First-principles data

We ran rVV10 on Ga2Fe2S5 in P-3m1 (+1.2% [11-20] uniaxial strain) (remark: not the ground state; without LO-TO splitting) and found that its highest zone-center phonon is 374 cm-1.
When Pb3SrTe4 in Cmmm is calculated with r2SCAN (remark: without LO-TO splitting), the highest zone-center phonon is 124 cm-1.
When NbSi2 in Cmcm (+1.2% (001) biaxial strain) is calculated with MACE-MPA-0 (machine-learned potential) (remark: without LO-TO splitting), the highest zone-center phonon is 347 cm-1.
We ran PBEsol on Al2SiS in I-42d (-2% uniaxial strain along [100]) (remark: without LO-TO splitting) and found that its highest zone-center phonon is 470 cm-1.
When KGaSe2 in C2/c (+2.4% biaxial strain in the (001) plane, other dimensions held) is calculated with PBEsol (remark: without LO-TO splitting), the highest zone-center phonon is 278 cm-1.
We ran HSE06 on RhY2Mg in P4/mmm (remark: without LO-TO splitting) and found that its highest zone-center phonon is 220 cm-1.
When GaAuNi2 in Cmmm is calculated with PBEsol (remark: without LO-TO splitting), the highest zone-center phonon is 265 cm-1.
We ran rVV10 on PtTe5 in Cmmm (remark: without LO-TO splitting) and found that its highest zone-center phonon is 148 cm-1.
When Sc2S3 in C2/c is calculated with PBEsol (remark: without LO-TO splitting), the highest zone-center phonon is 356 cm-1.
When IrNaS2 in R-3m is calculated with r2SCAN (remark: without LO-TO splitting), the highest zone-center phonon is 346 cm-1.
We ran PBEsol on MgBeC4 in Cmmm (remark: without LO-TO splitting) and found that its highest zone-center phonon is 1956 cm-1.
We ran PET-OMAD-S (machine-learned potential) on SnSbAs2 in Cm (remark: without LO-TO splitting) and found that its highest zone-center phonon is 178 cm-1.
When ZrSeTe in C2/m is calculated with rVV10 (remark: without LO-TO splitting), the highest zone-center phonon is 222 cm-1.
When Bi2CeCu3 in P-3m1 is calculated with PBEsol (remark: without LO-TO splitting), the highest zone-center phonon is 155 cm-1.
We ran PET-OMAD-S (machine-learned potential) on PdPt3 in I4/mmm (+3% (001) biaxial strain) (remark: without LO-TO splitting) and found that its highest zone-center phonon is 208 cm-1.
We ran PBEsol on Cu2CaSrAs2 in P-3m1 (remark: without LO-TO splitting) and found that its highest zone-center phonon is 221 cm-1.
We ran r2SCAN on Cr3Co4Zn in R-3m (remark: without LO-TO splitting) and found that its highest zone-center phonon is 283 cm-1.
We ran r2SCAN on AsSAt in P21/m (remark: without LO-TO splitting) and found that its highest zone-center phonon is 345 cm-1.
We ran LDA on ZnHgTe2 in I-42d (remark: without LO-TO splitting) and found that its highest zone-center phonon is 193 cm-1.
When SnZn3Te4 in I-42m is calculated with HSE06 (remark: without LO-TO splitting), the highest zone-center phonon is 174 cm-1.
We ran PBEsol on HfNi4Al3 in P4/mmm (remark: without LO-TO splitting) and found that its highest zone-center phonon is 343 cm-1.
We ran PET-OMat-S (machine-learned potential) on Cu4NbIn in F-43m (remark: without LO-TO splitting) and found that its highest zone-center phonon is 314 cm-1.
When Au4V in I4/m is calculated with r2SCAN (remark: not the ground state; without LO-TO splitting), the highest zone-center phonon is 188 cm-1.
When rock-salt InSe in Fm-3m is calculated with PET-OMAD-S (machine-learned potential) (remark: without LO-TO splitting), the highest zone-center phonon is 100 cm-1. Measurements on InSe (gamma (layered), R3m) find a highest zone-centre phonon of 227 cm⁻¹ (Raman).
We ran PBEsol on xenotime YPO4 in I41/amd (remark: without LO-TO splitting) and found that its highest zone-center phonon is 1037 cm-1. Experimentally, YPO4 (I41/amd) has a highest zone-centre phonon of 1056 cm⁻¹ (295 K, micro-Raman).
We ran PBEsol on Al5InAs3Sb3 in P3m1 ((11-20) in-plane biaxial strain of -1.5%, no out-of-plane cell relaxation) (remark: without LO-TO splitting) and found that its highest zone-center phonon is 379 cm-1.
We ran PBEsol on Zn2CdMgSe4 in I-42m (remark: without LO-TO splitting) and found that its highest zone-center phonon is 301 cm-1.
When Heusler YCu2In in Fm-3m is calculated with PBEsol (remark: without LO-TO splitting), the highest zone-center phonon is 192 cm-1.
When SnGe5 in P3m1 (at a pressure of 3 GPa) is calculated with PBEsol (remark: without LO-TO splitting), the highest zone-center phonon is 287 cm-1.
We ran PBEsol on Al2BaSi2O8 in P-3 (remark: without LO-TO splitting) and found that its highest zone-center phonon is 1153 cm-1.
We ran rev-vdW-DF2 on Au2RbPTe4 in I222 (remark: doubtful: it relaxed to a cell whose proportions differ from the given one's by over 8%; without LO-TO splitting) and found that its highest zone-center phonon is 316 cm-1.
We ran HSE06 on YCo4Ga in F-43m (remark: without LO-TO splitting) and found that its highest zone-center phonon is 307 cm-1.